DFT results

crystal	space group	case	theory	heat of formation [eV atom⁻¹]	experiment
Y5S7	C2/m	-	r2SCAN meta-GGA	-2.40	-
NaNiWCl6	P2221	-	r2SCAN+U+rVV10	-1.21	-
CuGaSi2As4	Pmn21	-	r2SCAN meta-GGA	-0.18	-
Ba2LuRuO6	Fm-3m	-	HSE06 hybrid DFT	-2.56	-
KNi4Se4	Cmmm	-	r2SCAN meta-GGA	-0.49	-
CsAgCu2Se2	C2/m	no spin	DFT (PBE)	-0.47	-
La3Te4	I-43d	-	r2SCAN+rVV10	-1.87	-
RaSrHf2O6	P42/mcm	-	r2SCAN meta-GGA	-3.59	-
Al4BAs5	I-4	-	HSEsol	-0.43	-
H3BO3	P6/m	-	DFT (PBE)	-1.55	H3BO3 (triclinic, P-1): formation enthalpy = -1094.3 kJ/mol (298 K)
NaOCN	R3m	-	r2SCAN meta-GGA	-1.04	formation enthalpy = -405 kJ/mol (298.15 K, critically evaluated thermochemical data)
monoclinic Tb2O3	-	-	r2SCAN meta-GGA	-3.85	Tb2O3 (cubic, Ia-3): formation enthalpy = -1865.2 kJ/mol (298 K)
Lu4Ga2O	I4/mmm	-	r2SCAN meta-GGA	-1.26	-
Cs2ZnBr4	Pnma	-	HSEsol	-1.63	-
Na2GeTeO6	P-31c	-	r2SCAN meta-GGA	-1.69	-
LiSr2Ag	Fm-3m	-	r2SCAN meta-GGA	-0.09	-